Simulation summary

crystal & symmetry & theory & volume [Å³/atom] & expt. \\
\hline
SnGeMoO6 & P42nm & r2SCAN meta-GGA & 10.9 & - \\
Ba2CeSnO6 & Fm-3m & r2SCAN meta-GGA & 15.7 & - \\
Rb₂KZn₂F₇ & I4/mmm & r2SCAN meta-GGA & 15.2 & - \\
AgAu$_4$In & Cmmm & r2SCAN meta-GGA & 18.2 & - \\
CaCrNiP$_2$ & I$\bar{4}$m2 & r2SCAN meta-GGA & 16.3 & - \\
Nb$_6$RuPd & I4/mmm & r2SCAN meta-GGA & 17.1 & - \\
CaPd$_5$Ga$_7$ & Imm2 & r2SCAN meta-GGA & 16.4 & - \\
Cs$_2$La$_{10}$Co$_2$I$_{17}$ & C2/m & r²SCAN+rVV10 & 41.3 & - \\
UB$_{12}$ & Fm$\bar{3}$m & r2SCAN meta-GGA & 8.0 & volume 8.01 Å³/atom (diffraction) \\
Ba3PAt2 & C2/m & r²SCAN+rVV10 & 42.0 & - \\
VSb$_3$(PO$_4$)$_6$ & P1 & r²SCAN+U & 13.1 & - \\
Ca8RhPt2 & Cm & r2SCAN meta-GGA & 29.7 & - \\
C$_7$H$_6$CuIN$_4$ & C2 & r²SCAN+rVV10 & 11.9 & volume 12.37 Å³/atom (200 K, diffraction) \\
YP$_5$O$_{14}$ & C2/c & r2SCAN meta-GGA & 12.9 & YP5O14 (Pnma): volume 12.38 Å³/atom (296 K, diffraction) \\
TlAuUSe$_3$ & Cmcm & r²SCAN+rVV10 & 26.5 & - \\
Cs$_6$ZnCoO$_5$ & Cm & r²SCAN+U+rVV10 & 24.9 & - \\